Simulation summary

When defect chalcopyrite manganese thiogallate is calculated with SevenNet-0 (machine-learned potential) (remark: without LO-TO splitting), the maximum zone-center phonon frequency (no LO-TO splitting) is 315 cm⁻¹.
We ran rVV10 on Se2S in No. 5 (remark: doubtful: it relaxed to a cell whose proportions differ from the given one's by over 8%) and found that its lowest zone-center optical phonon frequency (negative if imaginary) is 118.0 cm⁻¹.
We ran r²SCAN on Al3GaP2As2 in No. 38 (+1.6% [100] uniaxial strain, lateral dimensions fixed) and found that its mean nearest-neighbour distance is 2.409 Å, its minimum distance from P to its nearest neighbors is 2.391 Å and its largest P–ligand distance in the first coordination shell is 2.411 Å.
We ran optB88-vdW on LaPdZnPb2 in No. 119 and found that its mean density of states in a window of roughly ±0.2 eV centred on EF is 0.316 states/eV per atom.
We ran r²SCAN on Lu2AlSi2 in No. 71 and found that its mean density of states in a window of roughly ±0.2 eV centred on EF is 0.420 states/eV per atom.
We ran PET-OMAD-S (machine-learned potential) on YPd5Ge in P4/mmm and found that its Voigt–Reuss–Hill shear modulus is 56.97 GPa, its Young's modulus (Voigt–Reuss–Hill average) is 151.1 GPa, its elastic stiffness constant C11 is 208.6 GPa, its elastic stiffness constant C12 is 122.1 GPa, its elastic stiffness constant C13 is 106.9 GPa and its elastic stiffness constant C33 is 214.4 GPa.
We ran MACE-MPA-0 (machine-learned potential) on YScPtPd in F-43m and found that its formation energy from the elements is -1.04 eV/atom.
We ran HSE on Mg3Zn2S3Se2 in No. 160 (external pressure of 3 GPa) and found that its computed Eg (direct) is 3.333 eV.
When Y2ScPt6Pd3 in No. 12 ((010)-plane biaxial strain: +0.75%) is calculated with HSE, the computed band gap is 0.00 eV.
We ran DD-RSH-CAM on Rb2CaCl2I2 in I4/mmm (+2% biaxial strain in the (001) plane, other dimensions held) and found that its computed band gap is 6.78 eV.
We ran GGA-PBEsol on V6Ge2P in No. 189 and found that its B0 is 197 GPa.
When MgLa2YN in No. 123 is calculated with GGA-PBEsol, the B0 is 53 GPa.
When YCu3Ge in No. 99 is calculated with GGA-PBEsol, the lowest zone-center optical phonon frequency (negative if imaginary) is 80.89 cm⁻¹, the 300 K lattice-scattering resistivity in the basal plane is 20.57 micro-ohm cm, the c-axis electron-phonon resistivity at 300 K is 15.71 micro-ohm cm, the λ is 0.479 and the electron mean free path at 300 K is 6.020 nm.
We ran r²SCAN on V2InN in No. 194 (with the lattice vectors of Ti2InN) and found that its mean density of states in a window of roughly ±0.2 eV centred on EF is 0.911 states/eV per atom.
When L12 Pt3Al (-2.25% [111] uniaxial strain, lateral dimensions fixed) is calculated with HSE, the computed band gap is 0.00 eV.
When PdInSn in No. 131 is calculated with HSE (remark: without LO-TO splitting), the maximum zone-center phonon frequency (no LO-TO splitting) is 166 cm⁻¹.
We ran mBEEF on Sn3C in No. 44 and found that its computed band gap is 0.00 eV.
We ran GGA-PBEsol on Sc2GaC in No. 160 and found that its cell volume per atom is 16.7 Å³ per atom.
When NbRuNiAl in No. 99 is calculated with MACE-MPA-0 (machine-learned potential), the elastic stiffness constant C44 is 69.51 GPa, the Poisson's ratio from the Hill-averaged bulk and shear moduli is 0.362, the polycrystalline P-wave velocity is 5.783 km s⁻¹, the transverse elastic wave velocity in the polycrystal is 2.689 km s⁻¹ and the Debye temperature (elastic) is 371.6 K.
When NiSi2 in Fm-3m is calculated with r²SCAN+rVV10, the mean density of states in a window of roughly ±0.4 eV centred on EF is 0.267 states/eV per atom.
We ran r²SCAN on Ga2AlBP4 in No. 111 and found that its computed Eg (direct) is 1.482 eV.
We ran PET-OMat-S (machine-learned potential) on Sc4HfTiIr6 in No. 12 ((100)-plane biaxial strain: -0.5%) and found that its lowest zone-center optical phonon frequency (negative if imaginary) is 64.77 cm⁻¹.
We ran v2-sregTM on enargite-type copper thiophosphate and found that its computed Eg (direct) is 1.305 eV.
When tetragonal strontium titanate (+1.2% [110]/[001] shear strain) is calculated with rigid-ion Morse (force field) (remark: doubtful; without LO-TO splitting), the maximum zone-center phonon frequency (no LO-TO splitting) is 859 cm⁻¹. Measurements on unstrained SrTiO3 (cubic perovskite, Pm-3m) find a highest zone-centre phonon of 544 cm⁻¹ (single crystal, 300 K, infrared ellipsometry).
We ran r²SCAN on Ti2NiAu in No. 99 ((100)-plane biaxial strain: -2.4%) and found that its lowest zone-center optical phonon frequency (negative if imaginary) is 126.2 cm⁻¹.
We ran PET-OMat-S (machine-learned potential) on fcc aluminum (-3.6% uniaxial strain parallel to [111]) and found that its cell volume per atom is 16.2 Å³ per atom. In the lab, unstrained Al (Fm-3m) shows a volume of 16.41 Å³/atom (diffraction).
When MgCdIn4O8 in F-43m is calculated with sX-LDA (remark: doubtful: it includes the strain energy of another functional's geometry), the energy relative to the composition-weighted average of CdIn2O4 and MgIn2O4 in their Fd-3m forms is 12.86 meV per atom.
We ran MACE-MPA-0+D3(BJ) (machine-learned potential) on Cd2PbO4 in No. 12 and found that its formation energy from the elements is -1.13 eV/atom.
When Hg2AsI2 in No. 2 (external pressure of 2 GPa) is calculated with HSE06+D3(BJ), the computed Eg (direct) is 2.150 eV.
When Ga2Al2N3P in No. 35 is calculated with GGA-PBEsol (remark: without LO-TO splitting), the maximum zone-center phonon frequency (no LO-TO splitting) is 597 cm⁻¹.
When TaNb3Mo4 in No. 25 is calculated with GGA-PBEsol, the computed band gap is 0.00 eV.
When Ca6ZrO8 in No. 225 is calculated with GGA-PBEsol, the me* is 0.71 m₀.